Simulation summary

formula	symmetry	system	method	remark	result
Zn10Ti19O48	C2	-	DFT-HSE06	-	calculated band gap E<sub>g</sub> 4.16 eV
Cu2NiAl	P4/mmm	-	DFT-r2SCAN	-	calculated band gap E<sub>g</sub> 0.00 eV
Y<sub>4</sub>PI<sub>5</sub>	#12	-	r²SCAN+rVV10	-	volume per atom 32.2 Å³ per atom
Sr16Bi8Sc6InIrO48	P-1	-	r²SCANh	-	density 6.70 g/cm3
La<sub>12</sub>PtBi<sub>6</sub>Se<sub>5</sub>(132)	#12	-	RPBE	-	N adsorption energy (RPBE) -0.86 eV
HgAlSiAs<sub>3</sub>	#21	-	r²SCAN+rVV10	-	formation energy from the elements -0.17 eV atom⁻¹
PdTi2AsTe2	R-3m	(0001) surface	DFT-r2SCAN	-	work function φ 4.39 eV
NiRhBi<sub>4</sub>	#14	-	r²SCAN+rVV10	-	formation energy from the elements -0.04 eV atom⁻¹
Rb<sub>2</sub>GdYO<sub>4</sub>	#10	-	r²SCAN+rVV10	-	largest atom-resolved magnetic moment 6.86 μB; volume magnetization μ<sub>0M</sub> 0.00 T; min(E<sub>non</sub>-FM) − E<sub>FM</sub> -2 meV per magnetic atom
Ca<sub>6</sub>MnO<sub>8</sub>	#225	-	DFT-HSE06	-	formation energy from the elements -2.77 eV atom⁻¹
Sr2CuO2I2	I4/mmm	-	r²SCAN+U+rVV10	-	shear modulus G 25 GPa; modulus of elasticity in tension 61 GPa
Sr<sub>3</sub>PbTeSe<sub>3</sub>	#221	-	r²SCAN+rVV10	with spin-orbit coupling	formation energy with respect to competing phases 83 meV atom⁻¹
Ni<sub>5</sub>Pt<sub>3</sub>	#123	-	DFT-r2SCAN	-	calculated band gap E<sub>g</sub> 0.00 eV
V<sub>6</sub>WSe<sub>10</sub>S<sub>4</sub>	#146	-	r²SCAN+rVV10	-	formation energy from the elements -0.86 eV atom⁻¹
FeCo<sub>3</sub>Pt<sub>2</sub>	#13	-	DFT-r2SCAN	-	density 13.58 g/cm3; formation energy with respect to competing phases 85 meV atom⁻¹; cohesive energy per atom 5.16 eV atom⁻¹; DOS at E<sub>F</sub> 0.72 per eV per atom
indium sulphide	#206	-	r²SCAN+rVV10	-	magnetic moment 0.00 μ_B/atom
HgZnGeS<sub>4</sub>	#82	-	HSE06+D3	-	formation energy from the elements -0.52 eV atom⁻¹
Ru<sub>3</sub>Pt<sub>2</sub>	#129	-	DFT-r2SCAN	-	volume per atom 14.2 Å³ per atom
Hf2Se3	Fddd	(100) surface	DFT-r2SCAN	-	work function φ 3.78 eV
AlB2-type vanadium diboride	-	temperature: 1600	PET-MAD corrected by r²SCAN	-	maximum minus minimum axial CTE (300–1600 K, MD with a DFT-corrected MLIP) 7.0 ppm/°C
Zn<sub>2</sub>SeS(11-20)	#160	-	DFT-r2SCAN	-	ionization potential (IP) 6.07 eV
KNiCr<sub>4</sub>S<sub>8</sub>	#12	-	DFT-r2SCAN	the magnetic order is undecided	largest atom-resolved magnetic moment 2.66 μB; volume magnetization μ<sub>0M</sub> 0.00 T; abs((N_↑ − N_↓)/(N_↑ + N_↓)) at E<sub>F</sub> 0.00 %; min(E<sub>non</sub>-FM) − E<sub>FM</sub> -19 meV per magnetic atom
Sr8O7(O2)	R-3m	-	DFT-r2SCAN	-	density 4.84 g/cm3; formation energy with respect to competing phases 71 meV atom⁻¹; cohesive energy per atom 5.10 eV atom⁻¹
LiGdOSe	P4/nmm	-	an estimate of Ce³⁺'s light (PBEsol ΔSCF and a learned potential's force constants, scaled to measurement)	-	estimated Ce³⁺ 5d→4f emission energy 2.67 eV